Calculated properties

Compound; Space group; Case; lab value; Method; Remark; Volume [Å³ per atom]
ordered WPbS2.5Se1.5; P3m1; at a pressure of 2 GPa; -; rev-vdW-DF2; doubtful: this method may have relaxed the cell to another structure than the given one; 20.7
In4Se8Sn; R3m; -; -; DFT-PBEsol; -; 26.7
CuRuTa2; P4/mmm; -; -; DFT-PBEsol; -; 15.0
RhPd5; Cmmm; -; -; PET-OMat-S (machine-learned potential); -; 15.1
O5TiW; Pmc21; +0.75% strain applied along the [100] axis; -; DFT-PBEsol; -; 15.9
Si3Ru2C2N3; R3m; at 16 GPa; -; DFT-PBEsol; -; 8.4
CuLiS; Pnma; -; -; DFT-PBEsol; -; 15.7
I5In4Tl; R-3m; -; -; DFT-HSE06; -; 43.8
TaAs; I41md; -; -; DFT-r2SCAN; -; 17.4
face-centered cubic titanium; -; -; Ti (P63/mmc): volume 17.66 Å³/atom (diffraction); PET-MAD-S 1.6 (machine-learned potential); -; 17.7
Sc4PAsBi2; P2/m; -2% biaxial strain in the (010) plane; -; MACE-MPA-0 (machine-learned potential); -; 22.6
Ag8In3Sn; R3m; -; -; DFT-r2SCAN; -; 20.1
Mg2CdS2Te; Cmc21; -; -; PET-OMat-S (machine-learned potential); -; 27.1
CSi2Sn; Pmm2; at a pressure of 3 GPa; -; PET-OMat-S (machine-learned potential); -; 17.0
C14H20CuF12N2O2; P2/c; -; volume 10.31 Å³/atom (295 K, diffraction); HSE06+D3; -; 9.6
ordered PbZr0.75Ti0.25O3; P4/mmm; at a pressure of 2 GPa; -; DFT-PBEsol; -; 13.5
BrHgI; Cmc21; at a pressure of 2 GPa; -; MACE-MPA-0+D3(BJ) (machine-learned potential); doubtful; 30.0
GaLiPdZr; P-43m; -; -; DFT-r2SCAN; -; 15.8
AgBaCl6; R-3m; -; -; PET-MAD-S 1.6 (machine-learned potential); -; 26.3
Fe2Si3Ti; Cmmm; -; -; DFT-PBEsol; -; 13.7
Cd2MgO6W; P21/c; -; -; DFT-PBEsol; -; 11.4
Ag2CdS2Se2Si; C2; +1.6% strain applied along the [010] axis; -; DFT-r2SCAN; -; 23.9
RuTa2; C2/m; +1.2% strain applied along the [100] axis; -; PET-OMat-S (machine-learned potential); -; 16.9
N4V3Zr; Cmmm; -; -; MACE-MPA-0 (machine-learned potential); -; 9.5